First-principles data

B4 magnesium selenide by PET-OMAD-S (machine-learned potential) -> average volume per atom 26.1 Å^3/atom
MgGe$_{2}$SnTe$_{5}$ (P3m1), under uniaxial strain of -0.5% in the [0001] direction by rev-vdW-DF2 -> average volume per atom 28.4 Å^3/atom
InGa$_{2}$P$_{2}$As (P3m1) by rev-vdW-DF2 -> average volume per atom 23.6 Å^3/atom
NaBS2 (P21/c), +1.5% biaxial strain in the (001) plane by PBEsol -> average volume per atom 25.2 Å^3/atom [lab value: unstrained NaBS2 (R-3c): volume = 20.65 Å³/atom (diffraction)]
SnSi$_{4}$C$_{2}$Ge$_{3}$ (Cm) by GFN1-xTB (tight binding) -> average volume per atom 18.2 Å^3/atom
PtAuSi$_{2}$ (P2$_{1}$/m) by PBE -> average volume per atom 17.1 Å^3/atom
Hf2CSi (Pmmn), at 12 GPa by PBE -> average volume per atom 14.7 Å^3/atom
WSTe (P-6m2) by PET-MAD-S 1.6+D3(BJ) (machine-learned potential) -> average volume per atom 21.2 Å^3/atom
bismuth-IV, +1.6% equibiaxial strain in (001) by PBEsol -> average volume per atom 31.5 Å^3/atom [lab value: unstrained Bi (R-3m): volume = 35.39 Å³/atom (diffraction)]
MnHgSSe (R3m) by LDA (remark: not the ground state) -> average volume per atom 23.8 Å^3/atom
zinc chloride (ZnCl$_{2}$) (R-3m), at 1 GPa by PBE+D3(BJ) -> average volume per atom 20.4 Å^3/atom [lab value: ZnCl2 (P21/c) at ambient pressure: volume = 25.33 Å³/atom (diffraction)]
PtPdSi2 (Pmc21), -2% uniaxial strain along [001] by r2SCAN -> average volume per atom 14.8 Å^3/atom
InGaNAs (R3m), +1.2% equibiaxial strain in (0001) by PBE -> average volume per atom 20.0 Å^3/atom
Pb$_{2}$GaVO$_{6}$ (P4/mmm) by PET-OMat-S (machine-learned potential) -> average volume per atom 12.2 Å^3/atom
hafnium germanate (HfGeO$_{4}$) (P-42$_{1}$m) by SevenNet-0 (machine-learned potential) -> average volume per atom 11.2 Å^3/atom [lab value: HfGeO4 (I41/a): volume = 10.34 Å³/atom (diffraction)]
Ti2HfCN2 (P3m1) by r2SCAN -> average volume per atom 10.5 Å^3/atom
Mn$_{4}$Sb$_{2}$O$_{9}$ (Pbam) by PBE+U -> average volume per atom 13.9 Å^3/atom
Al2BN3 (P3m1), at 6 GPa by r2SCAN -> average volume per atom 8.8 Å^3/atom
Co$_{4}$HfZrSi$_{4}$ (Cmmm), at 2.5 GPa by PBE -> average volume per atom 13.3 Å^3/atom
GeSi3O8 (P321), +1% biaxial strain in the (0001) plane by rigid-ion Morse (force field) -> average volume per atom 17.9 Å^3/atom
BaSrVSnO$_{6}$ (P3m1) by PBE+U -> average volume per atom 15.5 Å^3/atom
WMo (R-3m) by PBEsol -> average volume per atom 15.9 Å^3/atom
MnFe2Ni9 (P4/mmm), -1.5% biaxial strain in the (110) plane by SevenNet-l3i5 (machine-learned potential) -> average volume per atom 10.9 Å^3/atom
RhPt$_{2}$ (P-3m1) by PBEsol -> average volume per atom 14.5 Å^3/atom
B2 ZrCu by CHGNet 0.3.0 (machine-learned potential) -> average volume per atom 17.6 Å^3/atom
Ti4CN (I-4m2) by PBEsol -> average volume per atom 12.7 Å^3/atom
Li$_{2}$AsCl (P-6m2) by PET-OMAD-S (machine-learned potential) -> average volume per atom 18.2 Å^3/atom
Ti$_{5}$C$_{2}$N$_{3}$ (C2/m) by PBEsol -> average volume per atom 9.5 Å^3/atom
YLuF$_{6}$ (P2/m) by PBE -> average volume per atom 14.6 Å^3/atom
tetragonal perovskite strontium zirconate, under uniaxial strain of +0.8% in the [001] direction by PBE -> average volume per atom 14.3 Å^3/atom [lab value: unstrained SrZrO3 (Pnma): volume = 13.79 Å³/atom (diffraction)]
TiTa$_{3}$Co$_{8}$ (P-4m2) by PBEsol -> average volume per atom 12.1 Å^3/atom
Sr3CoFe2O6 (P4/mmm) by LDA -> average volume per atom 12.1 Å^3/atom